DFT results

## Sn3Pb2Si3 (Amm2)
r2SCAN meta-GGA results
average volume per atom: 30.4 Å³ per atom

## trigonal Ca3Mg2Cu2P4 (P-3m1)
HSE06 hybrid DFT results
calculated band gap E_g: 0.99 eV

## tetragonal Ir2PtNiAl2 (P4mm), on the lattice of Co2PtNiAl2
WC results
DOS near E_F (about ±0.2 eV): 0.652 states/eV per atom

## trigonal Mg3Zn3S4Te2 (P3m1)
r2SCAN meta-GGA results
lattice constant a: 4.064 Å
lattice parameter c: 20.32 Å
density: 3.729 g/cm³
mean nearest-neighbor separation: 2.442 Å

## orthorhombic Ge7C (Amm2), +1.6% biaxial strain in the (001) plane
HSE06 hybrid DFT results
calculated band gap E_g: 0.00 eV

## rhombohedral Cs2H6GeO6 (R-3)
DFT (PBEsol) results
average volume per atom: 12.0 Å³ per atom

## monoclinic Mg2ZnO3 (Cc), -2.4% biaxial strain in the (001) plane
r2SCAN meta-GGA results
E_strain: 11.63 meV per atom
average in-plane stress (tensile positive): -6.726 GPa

## monoclinic TiPt (P2_1/m)
HSE06 hybrid DFT results
average volume per atom: 15.3 Å³ per atom
experiment: TiPt (Pm-3m): volume = 16.26 Å³/atom (diffraction)